* (0001)-oriented beta-Si3N4 surface in P63/m, 4.4 Å film: HSEsol calculated E_gap 2.4 eV; vs lab value: bulk Si3N4 (amorphous): band gap = 5.0 eV (298 K)
* Pb2SnTiO6 in P4mm, neutral lithium interstitial, 30-atom cell, from the pure elements: GGA-PBEsol formation energy E_f 0.0 eV
* ordered W0.5Mo0.5S2, atomically thin sheet: PBE0 calculated largest Eg near the Fermi energy 2.950 eV, calculated HOMO-LUMO energy gap ΔEHL 2.950 eV
* Nb4CoSi in P4/mcc: GGA-PBE atomic volume 16 Å³/atom
* (110)-oriented CsCl-type HfCo surface, 4.5 Å film: PW91 calculated E_gap 0.0 eV
* InGaAlAs3 in P3m1, neutral In-on-As antisite (next to 1 Al and 3 In), 24-atom cell: GGA-PBE average outward displacement of the defect's nearest neighbors 0.131 angstrom, maximum host-atom displacement 0.314 angstrom
* Sb2SSeTe in Pm, sheet, 2 layers: HSE06@PBE calculated smallest direct gap 0.761 eV
* Pb2SnSe2Te in C2/m, Ga substituting for Sn, 1 in 5: AM05 (remark: doubtful: it includes the strain energy of another functional's geometry) energy of substitution 0.5 eV
* Mg2AsCl in R3m, (11-20) surface, 4.4 Å film: RPBE IP 5.4 eV
* Li2NbAsO6 in R3, Sn substituting for As, 1 in 4: AM05 M_tot per cell 1 μ_B, maximum spin magnetic moment on a single atom 0.124 μ_B
* ordered Rb0.5K0.5AsF6 in P-1, substitutional silicon on the arsenic site, 1 in 4: GGA-PBEsol energy of substitution -2.2 eV
* (100)-oriented GaPO4 surface in I-4, 4.9 Å film: PBE0@PBE conduction band minimum below the vacuum level 4.3 eV
* BN in P-6m2, substitutional carbon on the nitrogen site (site 2 of 2), 1 in 18: rev-vdW-DF2 M_tot per cell 0.999 μ_B, maximum spin magnetic moment on a single atom 0.277 μ_B
* Pb3SnI8, atomically thin sheet: GGA-PBEsol calculated E_gap 2.1 eV
* TaNbO5 in P2/m: GGA-PBEsol mean separation ⟨d⟩ between tantalum and its 5 closest neighbors 1.919 angstrom
* Co3Se4, film with its surfaces parallel to the (001) planes, about 11 Å thick, with S for the outermost Se: DFT-LDA work function φ 5.5 eV
* (10-10)-oriented InGaS3 surface in R32, 5.6 Å film: PET-MAD-S 1.6 (machine-learned potential) surface energy 0.1 J/m2
* zincblende CdS: CHGNet 0.3.0+D3(BJ) (machine-learned potential) atomic volume 25 Å³/atom; vs lab value: volume = 24.81 Å³/atom (diffraction)
* LaNi4Pt in Cmmm: GGA-PBE mean separation ⟨d⟩ between platinum and its 6 closest neighbors 2.605 angstrom
* CuO in P42/mmc, (101) surface, 10.3 Å film: GGA-PBE surface energy 0.6 J/m2
* ordered Zn2Ge0.5Si0.5O4 in I-4, neutral zinc self-interstitial, 28-atom cell: HSE06@PBE calculated largest Eg near the Fermi energy 3.815 eV, calculated HOMO-LUMO energy gap ΔEHL 3.815 eV
* Cd3F2Br3Cl in Fmm2: GGA-PBEsol atomic volume 29 Å³/atom
* (001)-oriented B1 ZrC surface, 7.1 Å film: WC work function φ 3.9 eV; vs lab value: ZrC (Fm-3m): work function = 3.94 eV (thermionic emission)
* TaAs in I41md: GGA-PBE GH 99.59 GPa, Young's modulus (Voigt–Reuss–Hill average) 251.3 GPa, C11 299.6 GPa, C12 143.4 GPa, C13 114.2 GPa, C33 252.5 GPa
* WMoSe4 in P-6m2, neutral Se vacancy (next to 3 Mo), 24-atom cell: GFN1-xTB (tight binding) (remark: doubtful: it relaxed to a cell whose proportions differ from the given one's by over 8%) calculated largest Eg near the Fermi energy 0.289 eV, calculated HOMO-LUMO energy gap ΔEHL 0.289 eV; vs lab value: Mo0.5W0.5Se2 (monolayer, P63/mmc): optical gap = 1.57 eV (monolayer, 300 K, photoluminescence)
* ordered Ge0.75Si0.25 in P63mc, substitutional antimony on the silicon site, 1 in 8: GGA-PBEsol energy of substitution 0.7 eV
* (11-20)-oriented ordered Mg0.5Zn0.5Se surface in P3m1, 6.1 Å film: GGA-PBEsol average distance from each atom to its closest neighbor 2.432 angstrom, vertical distance between the film's topmost and bottommost nuclei 4.488 angstrom, minimum nearest-neighbour distance 2.365 angstrom
* PbS, film with its surfaces parallel to the (001) planes, about 15 Å thick, with Zn for the outermost Pb: DFT-LDA average distance from each atom to its closest neighbor 2.580 angstrom, thickness d from the bottommost to the topmost atom 11.44 angstrom, distance from a substituent to the closest unsubstituted atom of the slab 2.301 angstrom
* (111)-oriented Co3Cu surface in Pm-3m, 8.2 Å film: GGA-PBE magnetic moment per atom 1.3 μB/atom
* HfSeS in P3m1, substitutional gallium on the hafnium site (site 1 of 2), 1 in 8: PBE+D3(BJ) (remark: doubtful) M_tot per cell 0.377 μ_B, maximum spin magnetic moment on a single atom 0.034 μ_B
* ZnSnCTe in R3m: GGA-PBEsol density of electronic states g(E) within roughly 0.2 eV on either side of the Fermi level 0.123 states/eV per atom
* SnO in Pmn21, sheet, 4 layers: r2SCAN+rVV10 average distance from each atom to its closest neighbor 2.116 angstrom, mean interlayer spacing ⟨d⟩ 5.776 angstrom